Simulation summary

crystal, space group, system, method, remark, result, expt.
PdMgF6, R-3, on the lattice of PdZnF6, PBEsol, -, softest optical mode frequency at q = 0 (negative if unstable) 130.8 cm⁻¹, -
MgTl2Se4, R-3m, -, PET-OMAD-S+D3(BJ) (machine-learned potential), -, E_f -0.42 eV per atom, -
c-boron monophosphide, -, -2% axial strain in the [110] direction, PBEsol, without LO-TO splitting, highest-frequency Γ mode without LO–TO splitting 832 cm⁻¹, "unstrained BP (zinc blende, F-43m): highest zone-centre phonon 794 cm⁻¹ (300 K, Raman scattering)"
CaBi2S4, R-3m, -, r2SCAN+rVV10, -, softest optical mode frequency at q = 0 (negative if unstable) 31.42 cm⁻¹, -
NbPd6Sn, P4/mmm, -, r²SCAN, -, room-temperature resistivity 36.5 μΩ-cm, -
La2Co2PbSi, P4mm, -, PBEsol+SOC, -, DOS within ~0.2 eV of EF 0.928 states/eV per atom; highest spin moment of any atom 0.873 μ_B; highest atom-resolved orbital moment mL in absolute value 0.065 μ_B, -
Pb2SnI6, R-3m, -, LDA, -, V/N 38.8 Å³/atom, -
Y3AgGa2, P4/mmm, -, r²SCAN, -, E_f -0.56 eV per atom, -
CsInTe2, I-4m2, -, GW (G0W0@HSE06), -, theoretical bandgap 1.95 eV, CsInTe2 (I4/mcm): band gap 2.16 eV
KSnH, P21/m, -, HISS+SOC, -, average electron effective mass 0.17 m_0, -
Cd5SSe4, I-4m2, -, r2SCAN+D3(BJ)-ATM, -, E_f -0.76 eV per atom, -
MgCdZnTe3, R3m, -, LDA, doubtful: it includes the strain energy of another functional's geometry, E_f -0.49 eV per atom, -
zinc blende ZnS, -, -, LDA, -, theoretical bandgap 1.90 eV, "band gap 3.68 eV (cubic, 298 K)"
V3Te2, I4/mmm, -, HSE06+D3(BJ), -, DOS within ~0.2 eV of EF 0.391 states/eV per atom; Voigt–Reuss–Hill shear modulus 31.23 GPa; modulus of elasticity (Hill average) 83.81 GPa; C11 192.9 GPa; C12 86.05 GPa; C13 31.76 GPa, -
TaV2C3, P4/nmm, -, r²SCAN, -, E_f -0.59 eV per atom, -
In4PAs2Sb, P-4m2, -, PBEsol, without LO-TO splitting, highest-frequency Γ mode without LO–TO splitting 287 cm⁻¹, -
silver thioaluminate, P3m1, "(0001) plane strained biaxially by +3%, remaining dimensions unchanged", PBEsol, -, ΔE vs. the undeformed cell 17.18 meV per atom; direction-averaged in-plane stress σip (positive for tension) 4.902 GPa, -
Nb2W3Al, R-3m, -, r²SCAN, -, "DOS within ~0.2 eV of EF 0.501 states/eV per atom; basal-plane Drude plasma energy ħω_p 4.413 eV; bulk resistivity × MFP, directional mean 12.92 10⁻¹⁶ Ω m²; ρ0λ within the basal plane 12.40 10⁻¹⁶ Ω m²; (ρλ)_c 14.09 10⁻¹⁶ Ω m²", -
InGaB3N5, Cm, -, HSE06, -, theoretical Eg (direct) 3.575 eV; mh* (harmonic average over directions) 0.840 m_0, -
NaAgSeTe2, C2/c, -, r²SCAN, -, density 5.074 g/cm³; mean nearest-neighbor separation 2.753 Å; cell parameter a 6.791 Å; cell length b 10.16 Å; c 9.007 Å; angle β between the conventional lattice vectors a and c 101.5 °, -
PtIn4, Pm-3m, at the lattice parameters of CoIn4, SCAN, -, DOS within ~0.2 eV of EF 0.446 states/eV per atom, -
Ca2MnO3, Immm, -, PBEsol+DMFT, -, max. long-lived d moment (PM state) 4.863 μ_B; maximum short-time (τ = 0) d-shell moment 4.877 μ_B, -
MoIr7, Fm-3m, -, LDA, -, DOS within ~0.2 eV of EF 0.831 states/eV per atom, -
YScIn2N4, C2/m, -, MACE-MPA-0 (machine-learned potential), -, softest optical mode frequency at q = 0 (negative if unstable) 95.79 cm⁻¹, -